First-principles data

Crystal, Space group, System, Method, Remark, Result, observed
Pb2SSe, #2, P-1-ordered, GGA-PBE, doubtful: it includes the strain energy of another functional's geometry, ΔE_f -0.5 eV atom⁻¹, -
In6P3As2Sb, P-4m2, +1.5% shear strain between [100] and [001], GGA-PBEsol, -, calculated band-gap energy 0.0 eV, -
CoGe2Pd3, #38, -, r²SCAN, -, calculated band-gap energy 0.0 eV, -
Hf2O8SiSn, #119, -, r²SCAN, without LO-TO splitting, maximum zone-center phonon frequency (no LO-TO splitting) 953 1/cm, -
w-AlN, -, [0001] axis strained uniaxially by -2%, GGA-PBE, without LO-TO splitting, maximum zone-center phonon frequency (no LO-TO splitting) 721 1/cm, "AlN (F-43m): highest zone-centre phonon = 646 cm⁻¹ (film, infrared spectroscopic ellipsometry)"
CrN3Ti2, #164, sheared by +6.75% between the [1-100] and [0001] axes, r²SCAN, -, N(E) within ~0.2 eV of E_F 0.369 states/eV per atom; near-E_F spin polarization 3.18 %; largest local spin magnetic moment μ_spin 2.672 μ_B; strain energy per atom 25.52 meV/atom; shear stress τ 12.83 GPa, -
ilmenite-type MnO3Zn, -, -, PBEsol+U, -, magnetic moment per atom 0.0 μ_B/atom, -
rocksalt SbSn, -, -, r²SCAN, -, mean atomic volume 29 Å³/atom, volume = 28.79 Å³/atom (diffraction)